Computed values

| Crystal | Space group | Case | Theory | Remark | Calculated band gap [eV] | measured |
|---|---|---|---|---|---|---|
| tetragonal NiCoV2Si2 | P-4m2, no. 115 | - | mBEEF | - | 0.00 | - |
| monoclinic Be3SeTe2 | Cc, no. 9 | - | r2SCAN | - | 2.47 | - |
| tetragonal Al2IrCoBe8 | P-4m2, no. 115 | +1% uniaxial strain along [100] | PBEsol0 | doubtful: the k-points may have missed a band edge, or a crossing of bands | 1.30 | - |
| RuCo6Ag3 | P3m1 | - | HSE06 | - | 0.00 | - |
| Ca3MgW4O16 | C2 | - | LDA | - | 3.31 | - |
| rhombohedral Pd7Nb6 | R-3m, no. 166 | - | AM05 | - | 0.00 | - |
| Zr4SnC2Se | P-6m2 | -1.5% biaxial strain in the (0001) plane | HSE03 | - | 0.00 | - |
| Ba2IrAl | R3m | - | HSE06 | - | 0.00 | - |
| orthorhombic ZnCaBaP2 | Cmc21, no. 36 | - | B1WC | - | 1.36 | - |
| monoclinic Hg2Cd5STe6 | Cm, no. 8 | +2.4% biaxial strain in the (001) plane, other dimensions held | PBEsol | doubtful: the gap is so narrow that the bands may be crossed or inverted | 0.12 | - |
| hexagonal MnI3 | P63/mcm, no. 193 | spins up-up-down-down | rev-vdW-DF2 | - | 0.00 | - |
| chalcopyrite AlCuTe2 | - | -1.5% biaxial strain in the (001) plane | HSE06 | - | 2.27 | unstrained AlCuTe2 (I-42d): band gap = 2.06 eV |
| monoclinic HgAg2SiSeTe3 | Cm, no. 8 | Cm order with 50% unlike pairs | HSE06 | - | 0.00 | - |
| trigonal BaGe4O9 | P321, no. 150 | -0.8% biaxial strain in the (11-20) plane | r2SCAN+rVV10 | - | 4.07 | - |
| orthorhombic Al2CuIr | Cmme, no. 67 | -2.4% uniaxial strain along [010], other dimensions held | HSEsol | - | 0.00 | - |
| K2PbSnGeTe4 | Cm | - | LDA | - | 0.75 | - |